DFT results

PET-MAD-S 1.6 (machine-learned potential) predicts that 4H-ZnS (-2% uniaxial strain along [11-20]) has a V/N of 19 Å³ per atom. Measurements on unstrained ZnS (4-layer polytype, P63mc) find a volume of 19.81 Å³/atom (diffraction). r²SCAN gives TiTaW2Mo4 (space group P4/mmm) a phonon-limited basal-plane resistivity at 300 K of 5.102 μΩ-cm, a c-axis electron-phonon resistivity at 300 K of 5.078 μΩ-cm, a dimensionless electron–phonon coupling λel-ph of 0.241 and an electronic mean free path at T = 300 K of 16.57 nm. LDA gives CuY3N (space group Pm-3m) a formation enthalpy of -0.8 eV/atom. GGA-PBEsol gives KSrRhF6 (space group P312) (+1.5% biaxial strain in the (11-20) plane) a calculated smallest direct gap of 1.988 eV. GGA-PBEsol gives MgLa2N2 (space group I4/mmm) a formation enthalpy of -1.1 eV/atom. GGA-PBEsol gives fluorite-type PtAl2 (space group Fm-3m) (+2.4% uniaxial strain along [111]) a V/N of 17 Å³ per atom. In experiments on unstrained PtAl2 (Fm-3m), the volume is 17.20 Å³/atom (diffraction). OFR2 gives In2Al2N3As (space group Cm) a density of states N(E) averaged over approximately EF ± 0.4 eV of 0.141 states/eV per atom. r²SCAN gives TiNbGaAl (space group Pmmm) (+1% biaxial strain in the (100) plane) a V/N of 16 Å³ per atom. r²SCAN gives YInGaAlAs4 (space group Pm) (remark: doubtful) a mean clamped-ion dielectric constant of 10.09 and an orientationally averaged refractive index in the long-wavelength limit of 3.176. r²SCAN predicts that CuZn2Al (space group I-4m2) has a calculated bandgap of 0.0 eV. GGA-PBEsol predicts that Si2GeSn (space group Cm) has a density of states N(E) averaged over approximately EF ± 0.2 eV of 0.341 states/eV per atom, a mean carrier speed at the Fermi energy of 9.085 10⁵ m/s, a direction-averaged Drude plasma frequency of 7.178 eV and a ⟨ρλ⟩ (orientational average) of 10.60 10⁻¹⁶ Ω m². rSCAN gives Sr2SSe (space group R3m) (remark: doubtful: it includes the strain energy of another functional's geometry) a formation enthalpy of -2.3 eV/atom. GGA-PBEsol predicts that TiAg5 (space group P4/mmm) has a formation enthalpy of 0.0 eV/atom. SevenNet-0 (machine-learned potential) gives Ba4Ag (space group Pm-3m) a formation enthalpy of -0.1 eV/atom. r²SCAN gives MgInAlSeS3 (space group P1) a static relative permittivity of 8. PET-OMat-S (machine-learned potential) gives TaCuAg (space group P4/nmm) a stiffness matrix element C11 of 210.4 GPa, a stiffness matrix element C12 of 108.1 GPa, a stiffness matrix element C13 of 106.5 GPa, a stiffness matrix element C33 of 164.3 GPa and a stiffness matrix element C44 of 48.80 GPa.